According to DFT-PBE, ordered PbZr$_{0.5}$Ti$_{0.5}$O$_{3}$ (No. 25) has a computed minimum vertical band gap of 2.636 eV.

At the r²SCAN+D3(BJ) level, W4S3Se4Te (Cm) (-1.6% uniaxial strain along [010]) shows a computed minimum vertical band gap of 1.349 eV.

At the HSEsol level, Al$_{2}$InP$_{2}$As (No. 156) ([1-100]–[11-20] shear strain: +2.25%) shows a computed minimum vertical band gap of 1.565 eV.

At the HSE06@PBE level, ordered Mg$_{0.25}$Cd$_{0.25}$Zn$_{0.5}$S (No. 6) (ε$_{biax}$ = +3% in the (001) plane) shows a computed minimum vertical band gap of 2.678 eV.

At the DFT-r2SCAN level, HfSiO$_{4}$ (No. 166) (ε$_{biax}$ = +1.5% in the (0001) plane) shows a computed minimum vertical band gap of 5.267 eV.

At the GW (G0W0@PBE) level, ZnSiN$_{2}$ (No. 160) (-2.25% strain applied along the [11-20] axis) shows a computed minimum vertical band gap of 1.955 eV.

At the DFT-PBEsol level, ordered PbS$_{0.6}$Te$_{0.4}$ (No. 166) (ε$_{biax}$ = +0.8% in the (0001) plane) shows a computed minimum vertical band gap of 0.416 eV.

According to GW (G0W0@PBE), CdI2-type SnSe$_{2}$ (under 2 GPa) has a computed minimum vertical band gap of 1.219 eV. As measured, SnSe2 (P-3m1) at ambient pressure has a smallest direct gap of 1.62 eV (optical measurement).

At the DFT (LDA) level, Mo$_{2}$Ta$_{2}$O$_{11}$ (No. 166) (under 8 GPa) shows a computed minimum vertical band gap of 2.704 eV.

According to DFT-HSE06, hexagonal LaCl$_{3}$ (No. 176) (ε$_{biax}$ = -2.4% in the (0001) plane) has a computed minimum vertical band gap of 5.872 eV. Experiment gives unstrained LaCl3 (P63/m) a band gap of 7.0 eV.

At the HSE06@PBE level, WMo3Te8 (Pmm2) (+1% biaxial strain in the (010) plane) shows a computed minimum vertical band gap of 1.285 eV.

According to DFT-PBEsol, NaCuHfSe3 (Pnma) (+3.6% uniaxial strain along [001]) has a computed minimum vertical band gap of 0.322 eV. Experimentally, unstrained NaCuHfSe3 (P21/m) has a band gap of 1.3 eV (powder, diffuse reflectance).

According to HSE06@PBE, ordered Ga$_{0.5}$Al$_{0.5}$N (No. 160) (ε$_{biax}$ = +3% in the (0001) plane, all other strains zero) has a computed minimum vertical band gap of 3.325 eV.

At the DFT-HSE06 level, ordered Ge$_{0.5}$Sn$_{0.5}$O$_{2}$ (No. 65) shows a computed minimum vertical band gap of 2.423 eV.

According to vdW-DF-cx, wurtzite MgSe has a computed minimum vertical band gap of 2.620 eV. As measured, MgSe (zinc blende, F-43m) has a band gap of 4.05 eV (300 K).

According to PBE0@PBE, LiHNb2O6 (R3) (at 3 GPa) has a computed minimum vertical band gap of 5.796 eV.

According to DFT-PBEsol, Cs2HgS2 (Pbam) (+1.2% biaxial strain in the (010) plane) has a computed minimum vertical band gap of 2.292 eV.

At the r²SCAN+rVV10 level, WZrO$_{5}$ (No. 26) shows a computed minimum vertical band gap of 1.377 eV.

At the GW (G0W0@LDA) level, hexagonal BN shows a computed minimum vertical band gap of 4.959 eV. As measured, BN (hexagonal (h-BN), P63/mmc) has a smallest direct gap of 6.4 eV (film, 300 K, photocurrent spectroscopy).

At the DFT-HSE06 level, Cs2PdBr3Cl (Amm2) shows a computed minimum vertical band gap of 2.847 eV.

At the r²SCANh level, ordered Mg$_{0.25}$Hg$_{0.75}$Se (No. 6) (constrained to the MgHg$_{3}$S$_{4}$ lattice) shows a computed minimum vertical band gap of 1.035 eV.

At the revPBE level, MgTe$_{3}$ (No. 113) (ε$_{biax}$ = -3% in the (001) plane) shows a computed minimum vertical band gap of 0.788 eV.

At the GW (G0W0@LDA) level, NbLiO$_{3}$ (No. 160) shows a computed minimum vertical band gap of 5.521 eV. In the lab, NbLiO3 (R3c) shows a smallest direct gap of 3.9 eV (single crystal, 298 K, direct transition).

According to DFT-PBEsol, a sheet of HfZr2S6 (+3% uniaxial strain in its plane, at right angles to a shortest lattice vector, other dimensions held) has a computed minimum vertical band gap of 1.189 eV.